delafossite AgInO2 (space group R-3m) by LAK -> V/N 15.4 Å³/atom; vs experimental value: volume = 14.63 Å³/atom (diffraction)
Au<sub>2</sub>Er (space group I4/mmm, no. 139) by r2SCAN+D4 -> V/N 20.0 Å³/atom; vs experimental value: volume = 19.94 Å³/atom (diffraction)
ZrGeTe<sub>4</sub> (space group Cmc2<sub>1</sub>, no. 36) by SCAN -> V/N 30.7 Å³/atom; vs experimental value: volume = 29.04 Å³/atom (150 K, diffraction)
pyrite FeS2 (space group Pa-3) by r2SCAN-L -> V/N 13.3 Å³/atom; vs experimental value: volume = 13.24 Å³/atom (diffraction)
VCl<sub>3</sub> (space group R-3, no. 148) by LDA -> V/N 20.2 Å³/atom; vs experimental value: volume = 22.62 Å³/atom (diffraction)
gamma-CuBr by r2SCAN0 -> V/N 23.1 Å³/atom; vs experimental value: volume = 23.09 Å³/atom (diffraction)
TaMn2 (space group P63/mmc) by vdW-DF-cx -> V/N 12.8 Å³/atom; vs experimental value: volume = 13.26 Å³/atom (diffraction)
CsCl-type CoHf by revPBE -> V/N 16.2 Å³/atom; vs experimental value: volume = 15.84 Å³/atom (diffraction)
AlYO<sub>3</sub> (space group Pnma, no. 62) by vdW-DF2 -> V/N 10.9 Å³/atom; vs experimental value: AlYO3 (P63/mmc): volume = 12.34 Å³/atom (diffraction)
TaCl5 (space group C2/m) by HSEsol -> V/N 30.2 Å³/atom; vs experimental value: volume = 26.38 Å³/atom (193 K, diffraction)
monoclinic CsH<sub>2</sub>PO<sub>4</sub> (space group P2<sub>1</sub>/m, no. 11) by vdW-DF3-opt2 -> V/N 14.2 Å³/atom; vs experimental value: volume = 14.67 Å³/atom (diffraction)
SbAs (space group R3m, no. 160) by r2SCAN+D3 -> V/N 25.7 Å³/atom; vs experimental value: SbAs (R-3m): volume = 25.35 Å³/atom (diffraction)
Pt2Si (space group I4/mmm) by MS2 -> V/N 15.2 Å³/atom; vs experimental value: volume = 15.49 Å³/atom (diffraction)
Ca3Al2Si3O12 (space group Ia-3d) by r2SCAN+D3 -> V/N 10.3 Å³/atom; vs experimental value: volume = 10.39 Å³/atom (293 K, diffraction)
spinel CdCr2O4 (space group Fd-3m) by vdW-DF3-opt2 -> V/N 11.4 Å³/atom; vs experimental value: volume = 11.34 Å³/atom (diffraction)
cubic perovskite MnTlCl<sub>3</sub> by MS2 -> V/N 24.9 Å³/atom
MoF<sub>5</sub> (space group C2/m, no. 12) by MS2 -> V/N 16.6 Å³/atom; vs experimental value: volume = 14.65 Å³/atom (diffraction)
HfPtSn (space group F-43m) by PBE0 -> V/N 21.2 Å³/atom; vs experimental value: volume = 20.94 Å³/atom (diffraction)
GaFeCo<sub>2</sub> (space group Fm-3m, no. 225) by PBE+D3 -> V/N 11.3 Å³/atom; vs experimental value: volume = 11.80 Å³/atom (diffraction)
KZn4(BO3)3 (space group P2/c, monoclinic) by r2SCAN0 -> V/N 12.6 Å³/atom; vs experimental value: volume = 12.70 Å³/atom (diffraction)
L21 AlHfPd<sub>2</sub> by RPBE -> V/N 17.0 Å³/atom
ZnEu<sub>2</sub>Ge<sub>2</sub>OS<sub>6</sub> (space group P-42<sub>1</sub>m, no. 113) by vdW-DF-cx -> V/N 21.8 Å³/atom
hexagonal FeGe (space group P6/mmm) by r2SCAN+D4 -> V/N 14.5 Å³/atom; vs experimental value: FeGe (P213): volume = 12.89 Å³/atom (diffraction)
EuK<sub>2</sub>SiSe<sub>5</sub> (space group P2<sub>1</sub>/c, no. 14) by r2SCAN+D4 -> V/N 28.1 Å³/atom; vs experimental value: volume = 28.44 Å³/atom (171 K, diffraction)
spinel LiTi2O4 (space group Fd-3m) by optB86b-vdW -> V/N 10.5 Å³/atom; vs experimental value: volume = 10.55 Å³/atom (diffraction)
FeBr2 (space group P-3m1) by HSE06+D3 (remark: D3 may have made this false) -> V/N 24.5 Å³/atom; vs experimental value: volume = 25.63 Å³/atom (293 K, diffraction)
NiTa2O6 (space group P42/mnm) by revPBE -> V/N 11.8 Å³/atom; vs experimental value: volume = 11.33 Å³/atom (diffraction)
In(OH)3 (space group R-3) by r2SCAN -> V/N 9.1 Å³/atom
IrGe (space group Pnma, no. 62) by HSE06 -> V/N 15.4 Å³/atom; vs experimental value: volume = 15.37 Å³/atom (diffraction)
SrSeO<sub>4</sub> (space group P2<sub>1</sub>/c, no. 14) by HSE06 -> V/N 14.8 Å³/atom; vs experimental value: volume = 14.52 Å³/atom (diffraction)
Mg2GeSe4 (space group Pnma) by BEEF-vdW -> V/N 25.1 Å³/atom
KAsSe<sub>2</sub> (space group Cc, no. 9) by revPBE+D3 -> V/N 29.1 Å³/atom; vs experimental value: KAsSe2 (P1): volume = 30.79 Å³/atom (diffraction)